Within PBE, MgAgP in Pnma is found to have a volume of 17.7 Å³ per atom.
Within PBEsol, Ga2NAs in P3m1 (-1.2% biaxial strain in the (0001) plane) is found to have a volume of 16.3 Å³ per atom.
Within PET-OMat-S (machine-learned potential), Ge3 Ru3 Ta1 Ti2 in Amm2, #38 is found to have a volume of 15.3 Å³ per atom.
Within SevenNet-0 (machine-learned potential), ordered Sn0.25Ge0.25Si0.5O2 in C2/m, #12 is found to have a volume of 9.5 Å³ per atom.
Within r²SCAN+rVV10, trigonal selenium (remark: doubtful: it relaxed to a cell whose proportions differ from the given one's by over 8%) is found to have a volume of 26.8 Å³ per atom. Measurements on it find a volume of 27.10 Å³/atom (diffraction).
Within r2SCAN, Lu2 Pd2 Si1 in P4/mbm, #127 is found to have a volume of 19.4 Å³ per atom.
Hf1 Se4 Sn1 in Cmmm, #65 was studied in PBE, where its volume equals 27.5 Å³ per atom.
Within PBEsol, Pd3PtGe2Si2 in Pm (-0.5% uniaxial strain along [100]) is found to have a volume of 15.3 Å³ per atom.
Within r²SCAN+rVV10, Al1 N3 Sc2 in Immm, #71 (biaxial ε∥ = +3%, (001) plane) is found to have a volume of 10.9 Å³ per atom.
Within GFN1-xTB (tight binding), Co3 Ni1 Si4 in R3, #146 (-4.5% uniaxial strain parallel to [1-100]) is found to have a volume of 11.6 Å³ per atom.
Pd3Co2NiSi3 in Pm was studied in SevenNet-l3i5 (machine-learned potential), where its volume equals 12.9 Å³ per atom.
Within GFN1-xTB (tight binding), tin in P6_3/mmc, #194 is found to have a volume of 34.5 Å³ per atom. In experiments on Sn (I41/amd), the volume is 27.06 Å³/atom (298 K, diffraction).
Within MACE-MPA-0 (machine-learned potential), ordered In0.25Ga0.75P in Cm, #8 is found to have a volume of 22.4 Å³ per atom.
Ag1 Co1 in Cmmm, #65 was studied in EAM (force field), where its volume equals 14.3 Å³ per atom.
3C-SiC in F-43m (-0.75% uniaxial strain along [110]) was studied in PET-MAD-S 1.6+D3(BJ) (machine-learned potential), where its volume equals 10.2 Å³ per atom. In the lab, unstrained SiC (F-43m) shows a volume of 10.35 Å³/atom (diffraction).
Al1 Mg1 O4 Sc1 in R3m, #160 was studied in rigid-ion Morse (force field), where its volume equals 10.8 Å³ per atom.
Within PBE, CdS in P63mc is found to have a volume of 26.5 Å³ per atom. Experiment gives CdS (F-43m) a volume of 24.81 Å³/atom (diffraction).
Within EAM (force field), Co2 Cu1 Ni1 in R3m, #160 is found to have a volume of 11.2 Å³ per atom.
Within PET-OMat-S (machine-learned potential), matlockite (PbFCl) in P4/nmm (at 2 GPa) is found to have a volume of 20.3 Å³ per atom. In experiments on PbFCl (P4/nmm) at ambient pressure, the volume is 20.40 Å³/atom (diffraction).
Ag1 In1 in P-3m1, #164 (biaxial ε∥ = +1%, (0001) plane) was studied in r2SCAN, where its volume equals 21.4 Å³ per atom.
Within PBEsol, ordered Sc0.5Ga0.5N in R-3m, #166 (-3% uniaxial strain parallel to [11-20]) is found to have a volume of 10.2 Å³ per atom.
ordered Mn3Sn0.5Ge0.5C in P4/mmm, #123 (biaxial ε∥ = -4.5%, (001) plane) was studied in PBEsol, where its volume equals 10.2 Å³ per atom.
ordered SnS0.2Se0.8 in R-3m, #166 (biaxial ε∥ = -0.5%, (0001) plane) was studied in PBEsol, where its volume equals 25.6 Å³ per atom.
Au1 Bi1 S2 in P-6m2, #187 was studied in r2SCAN, where its volume equals 27.9 Å³ per atom.